DFT results

| Compound | Symmetry | Case | Method | Remark | Result | experiment |
|---|---|---|---|---|---|---|
| RbKFe2S4 | P-4m2 | - | r²SCAN | - | density 3.26 g cm⁻³; E$_{compound}$ − E$_{competing}$ phases 86 meV/atom; E$_{coh}$ 3.81 eV per atom | - |
| Cs$_2$ScF$_5$ | P4/mmm | - | r²SCAN | - | density 3.66 g cm⁻³; E$_{coh}$ 4.91 eV per atom | - |
| NaRh$_2$Sb$_2$ | I4/mmm | - | r²SCAN | - | mean atomic volume 22.3 A^3/atom | - |
| KBiP₂S₆ | P2₁, no. 4 | - | HSE06 | - | calculated smallest direct gap 3.14 eV | band gap 2.3 eV (powder, 295 K, UV-vis diffuse reflectance) |
| Fe$_2$ReN$_3$ | P$\bar{6}$m2 | - | r²SCAN | - | formation energy from the elements 0.02 eV per atom | - |
| CoReO₄ | Cmmm, no. 65 | - | r2SCAN+U | - | mean atomic volume 10.7 A^3/atom | - |
| KBiTi2O6 | Pmm2 | - | HSE06 | - | calculated smallest direct gap 4.64 eV | K0.5Bi0.5TiO3 (alloy, P4mm): optical gap 3.01 eV (ceramic, direct-gap Tauc plot, UV-visible Tauc plot) |
| CuNpF6 | I4/m | - | r²SCAN | - | magnetic moment per atom 0.12 μ_B/atom | - |
| CrO$_2$ | C2/m | metal: Li, role: cathode, start: crystal | r2SCAN+U | the crystal is unstable | V$_{avg}$ (vs. Li, lower cutoff 1.5 V) 3.51 V | - |
| KBaMn$_4$P$_4$ | P4/mmm | - | r²SCAN | - | formation energy from the elements -0.86 eV per atom | - |
| RbMn$_3$O$_6$ | C2/c | - | r2SCAN+rVV10 | - | formation energy from the elements -2.11 eV per atom | - |
| Rb$_2$KInF$_6$ | C2/c | - | r²SCAN | - | mean atomic volume 21.0 A^3/atom | Rb2KInF6 (Fm-3m): volume 18.78 Å³/atom (298 K, diffraction) |
| K$_3$Ru$_2$Cl$_9$ | R3 | - | r2SCAN+U | - | formation energy from the elements -1.41 eV per atom | - |
| Ga(OH)F2 | Cc | - | r2SCAN+rVV10 | - | mean atomic volume 9.0 A^3/atom | - |
| MnPdSi | Pnma | - | r²SCAN | - | magnetic moment per atom 1.09 μ_B/atom | - |
| K2BaMo2O8 | R-3m | - | r²SCAN | - | density 4.00 g cm⁻³; E$_{compound}$ − E$_{competing}$ phases -5 meV/atom; E$_{coh}$ 5.41 eV per atom | - |
| KNi4S4 | I4/m | - | r²SCAN | the magnetic order is undecided | magnetic moment per atom 0.10 μ_B/atom | - |
| Pb$_2$HgCrO$_6$ | P$\bar{1}$ | - | r²SCAN | - | formation energy from the elements -1.41 eV per atom | - |
| TlCuF3 | P4/mmm | - | r²SCAN | - | magnetic moment per atom 0.20 μ_B/atom | - |
| Li$_2$CoTiO$_4$ | C2 | - | r²SCAN | - | maximum atomic magnetic moment μ$_{max}$ 2.47 Bohr magnetons; saturation magnetisation μ_0M_s 0.00 T; energy by which FM order is favored over the best competing order -89 meV per magnetic atom | - |
| double perovskite Sr$_2$FeSbO$_6$ | P2$_1$/c | - | HSE06 | - | E$_g$^HSE06 2.37 eV | - |
| LaSeI | Pmmn | - | PBE | - | mean atomic volume 46.5 A^3/atom | - |
| Ag$_2$Ba$_3$O$_6$ | I4/mmm | - | r²SCAN | - | magnetic moment per atom 0.00 μ_B/atom | - |
| NaY$_3$Zr$_2$C$_4$ | R$\bar{3}$m | - | r²SCAN | - | magnetic moment per atom 0.00 μ_B/atom | - |